Computed values

Ba2ZrTiO6 (Fm-3m) / PBEsol / theoretical bandgap energy: 2.38 eV [measured: Ba2ZrTiO6 (alloy, Pm-3m): band gap 3.3 eV (diffuse reflectance)]
MgMnBr6 (#148) / HSE06 / theoretical bandgap energy: 0.65 eV
AcRu2Ga2B (P4/mmm) / r2SCAN / theoretical bandgap energy: 0.00 eV
SrHI (P4/nmm) / HSE06 / theoretical bandgap energy: 4.10 eV